Computed values

formula	symmetry	theory	result	experimental value
Zr4Sb3	I-43d	DFT-r2SCAN	Re εr at 633 nm wavelength -0.87; imaginary part of the dielectric function at 633 nm 14	-
Ba2CrO3F	P4/nmm	r²SCAN+U	cell volume per atom 16 Å³ per atom	-
Cs3Tl2NpBr9	P-3m1	r²SCAN+rVV10	CBM effective mass 15.00 m_e	-
ScZr3	P63/mmc	DFT-r2SCAN	3d-projected electron count per Sc site in the occupied bands 1.8; DOS-weighted average of E − EF over occupied Sc 3d states -1.21 eV; 4d-projected electron count per Zr site in the occupied bands 3.1; DOS-weighted average of E − EF over occupied Zr 4d states -1.27 eV	-
BaMg2Sn2O7	I4/mmm	DFT-r2SCAN	me* (DOS) 0.32 m_e; conduction-band effective DOS at 300 K 4.6e+18 cm⁻³; spacing of the two lowest CBs 2.20 eV; mh 1.6 m_e; valence band DOS mass 3.7 m_e; effective valence band density of states (300 K) 1.8e+20 cm⁻³	-
K2AgVS4	Fddd	r²SCAN+rVV10	CBM effective mass 4.90 m_e	-
NaGa5I6	C2/m	r²SCAN+rVV10	ΔEf -0.5 eV atom⁻¹	-
C16H14CdN2O6	C2/c	r²SCAN+rVV10 shifted to the HSE06 gap	refractive index at 589 nm for light polarized along a 1.62; nb(589 nm) 1.99; refractive index at 589 nm normal to the ab plane 2.12	-
Zr2Pd3Cu4	C2/m	DFT-r2SCAN	CIE L* 76; a* value 0.00; yellowness (b*) -2; C* 2	-
Sc2CH2	P-3m1	DFT-r2SCAN	spectral position of the reflectivity minimum 400 nm; reflectivity at the dip 24 %	-
La5CoAl2	Pbam	DFT-r2SCAN	R at λ = 450 nm 60 %; R at λ = 550 nm 58 %; R at λ = 633 nm 56 %; R at λ = 650 nm 57 %	-
Sr3BiI3	Pm-3m	r²SCAN+rVV10	me* (DOS) 1.0 m_e; conduction-band effective DOS at 300 K 2.6e+19 cm⁻³; spacing of the two lowest CBs 0.00 eV; mh 0.45 m_e; valence band DOS mass 0.86 m_e; effective valence band density of states (300 K) 2e+19 cm⁻³	-
Fe4O3F5	Cmcm	r²SCAN+U	cell volume per atom 11 Å³ per atom	-
Ca2Y2Au3	R-3m	DFT-r2SCAN	electric field gradient Vzz at Ca 1.63 ×10²¹ V/m²; Ca quadrupolar asymmetry parameter ηQ 0.00; magnitude of e²qQ/h at the Ca site 1.60 MHz; highest ν_NQR(Ca) 0.344 MHz; electric field gradient Vzz at Y -3.85 ×10²¹ V/m²; Y quadrupolar asymmetry parameter ηQ 0.00	-
Nd2Ni7P4	Pmn21	DFT-r2SCAN	mean Bader charge on neodymium atoms 1.58 e; mean Bader charge on nickel atoms -0.02 e; mean Bader charge on phosphorus atoms -0.76 e	-
SrPt2InGe	P4/nmm	DFT-r2SCAN	shortest Pt–Ge bond length 2.47 Å; shortest Pt–In bond length 2.77 Å; shortest Sr–Pt bond length 3.36 Å	-
HgCd3Te4	P-4m2	r²SCAN+rVV10	stiffness coefficient c11 65.0 GPa; stiffness coefficient c12 25.9 GPa; stiffness coefficient c13 37.6 GPa; stiffness coefficient c33 53.1 GPa; stiffness coefficient c44 19.5 GPa; stiffness coefficient c66 7.8 GPa	-
LaRh4Zn8	I4/mmm	DFT-r2SCAN	interband imaginary permittivity ε″ at 3 eV 12; interband imaginary permittivity ε″ at 5 eV 6.5	-
Mg4Rh2AlSi	P-6m2	DFT-r2SCAN	electric field gradient Vzz at Al 3.97 ×10²¹ V/m²; Al quadrupolar asymmetry parameter ηQ 0.00; magnitude of e²qQ/h at the Al site 14.1 MHz; highest ν_NQR(Al) 4.23 MHz; electric field gradient Vzz at Si 6.21 ×10²¹ V/m²; Si quadrupolar asymmetry parameter ηQ 0.00	-
TiGeTe	P4/nmm	r²SCAN+rVV10	stiffness coefficient c11 187 GPa; stiffness coefficient c12 51.6 GPa; stiffness coefficient c13 30.2 GPa; stiffness coefficient c33 33.7 GPa; stiffness coefficient c44 32.6 GPa; stiffness coefficient c66 83.8 GPa	-
CaMgAgGa	F-43m	DFT-r2SCAN	Ca-3d N(EF) per eV per Ca atom 0.59; Ag-4d N(EF) per eV per Ag atom 0.072; Ga-4s N(EF) per eV per Ga atom 0.022; Ga-4p N(EF) per eV per Ga atom 0.86	-
Tl4ICl3	Cmmm	r²SCAN+SOC	energy separation of the spin-split valence bands 0.00 meV; spin-splitting coefficient αVB 0.00 eV Å; magnitude of the conduction-band spin splitting 0.00 meV; conduction-band spin-splitting coefficient α 0.00 eV Å	-
V3Mo2Cr2	C2/m	DFT-r2SCAN	stiffness coefficient c11 337 GPa; stiffness coefficient c12 96.9 GPa; stiffness coefficient c13 109 GPa; stiffness coefficient c22 352 GPa; stiffness coefficient c23 76.1 GPa; stiffness coefficient c33 301 GPa	-
In2Se3	C2/m	r²SCAN+rVV10	pressure derivative of the band gap -43.6 meV/GPa; computed bandgap volume deformation potential αV 1.87 eV; computed direct-gap volume deformation potential aV 1.41 eV; bulk modulus 42.8 GPa	bulk modulus 41.7 GPa (beta' (monoclinic, layered), powder, synchrotron XRD in diamond anvil cell)